First-principles data

monoclinic Cu1 In1 S1 Te1 (Cc)
functional: r²SCAN+rVV10
volume: 25.0 Å³/atom

rhombohedral Al1 As1 S1 Zn1 (R3m)
functional: DFT-r2SCAN
volume: 21.3 Å³/atom

CaFeSiO4 (Pnma)
functional: r²SCAN+U
volume: 12.5 Å³/atom

orthorhombic Ag1 Al1 Se1 Te1 (I2$_{1}$2$_{1}$2$_{1}$)
functional: r²SCAN+rVV10
volume: 27.2 Å³/atom

tetragonal Eu2 Mg1 Zn1 (P4/mmm)
functional: r²SCAN+rVV10
volume: 28.2 Å³/atom

rhombohedral As12 Ga15 P4 Y1 (R3m)
functional: r²SCANh
volume: 22.6 Å³/atom

cubic Bi8 Ni8 Pr7 Ti1 (F$\bar{4}$3m)
functional: DFT-r2SCAN
volume: 23.8 Å³/atom

monoclinic Mn1 Na2 O8 S2 (C2/c)
functional: r²SCAN+U
volume: 12.2 Å³/atom

ZnIn2GeN4 (I-42m)
functional: DFT-r2SCAN
volume: 13.4 Å³/atom

triclinic Ba3 N8 O8 Si8 Sr1 (P1)
functional: DFT-HSE06
volume: 13.6 Å³/atom
experiment: volume = 13.40 Å³/atom (300 K, diffraction)

Bi8Al16TeSe31 (P1)
functional: HSEsol
volume: 26.9 Å³/atom

hexagonal O11 Sr1 Ta4 (P6$_{3}$22)
functional: r²SCAN+rVV10
volume: 13.0 Å³/atom
experiment: volume = 13.05 Å³/atom (295 K, diffraction)

tetragonal Ni1 Sn3 Sr1 (I4mm)
functional: DFT-PBEsol
volume: 24.0 Å³/atom
experiment: volume = 24.44 Å³/atom (diffraction)

orthorhombic Na2 Pd1 S2 (Cmc2$_{1}$)
functional: r²SCAN+rVV10
volume: 19.5 Å³/atom

monoclinic Al12 Hf1 O24 Se2 Sr7 (Cm)
functional: DFT-r2SCAN
volume: 17.3 Å³/atom

rhombohedral I1 La1 Na2 O6 (R$\bar{3}$)
functional: DFT-HSE06
volume: 13.8 Å³/atom

cryolite-type Na$_{3}$CrF$_{6}$
functional: DFT-r2SCAN
volume: 12.1 Å³/atom
experiment: volume = 12.39 Å³/atom (diffraction)

tetragonal Ba4 Bi2 O1 (I4/mmm)
functional: DFT-HSE06
volume: 37.4 Å³/atom

monoclinic Ga4 La3 Nd1 O12 (Pm)
functional: DFT-HSE06
volume: 11.7 Å³/atom

tetragonal Ag3 Ga2 In1 Te6 (I$\bar{4}$)
functional: HSE06+D3
volume: 30.2 Å³/atom

hexagonal Pd1 Sc1 Zn1 (P$\bar{6}$2m)
functional: DFT-r2SCAN
volume: 17.1 Å³/atom

tetragonal B1 Cs1 O6 Si2 (I4$_{1}$/acd)
functional: DFT-r2SCAN
volume: 13.8 Å³/atom
experiment: volume = 13.66 Å³/atom (diffraction)

CuHg2InS4 (I-42m)
functional: DFT-r2SCAN
volume: 23.5 Å³/atom

orthorhombic Ag2 Ge1 S1 Te2 (Cmc2$_{1}$)
functional: DFT-r2SCAN
volume: 28.0 Å³/atom